First-principles data

1. Cu2BeGeSe4 (space group I-42m, #121): PET-OMAD-S (machine-learned potential) volume per atom 19.9 Å³/atom
2. Au2CuIn4 (space group R-3m): hybrid DFT (HSE06) E_f -0.18 eV atom⁻¹
3. 1T-niobium diselenide (space group P-3m1, #164), +2.4% [1-100] uniaxial strain: HSE06+D3(BJ) calculated band-gap energy 0.00 eV [measured: unstrained NbSe2 (P63/mmc): band gap = 0 eV (a metal, no gap)]
4. Zr2HfBiN4 (space group P2/m, #10): DFT (PBEsol) average nearest-neighbor distance at the 6-coordinate Bi site 2.476 Å
5. Al4GaInAs4P2 (space group Cm, #8), at the lattice parameters of InGaAl4Sb4P2: B3PW91 strong-absorption onset (α = 10 μm⁻¹) 2.666 eV, spectral reflectance at 589 nm 30.27 %, real refractive index (589 nm) 3.425, k at 589 nm 0.259, real refractive index (193 nm) 1.615, k at 193 nm 2.646
6. Al3Cu4PtCo2 (space group P3m1, #156): MACE-MPA-0 (machine-learned potential) volume per atom 14.3 Å³/atom
7. VPtGeSi (space group P4mm, #99): PET-OMat-S (machine-learned potential) volume per atom 14.8 Å³/atom
8. ordered RhIn0.2Al0.8 (space group P4/mmm, #123): r²SCAN+rVV10 density of states within about 0.2 eV of the Fermi energy 0.263 states/eV per atom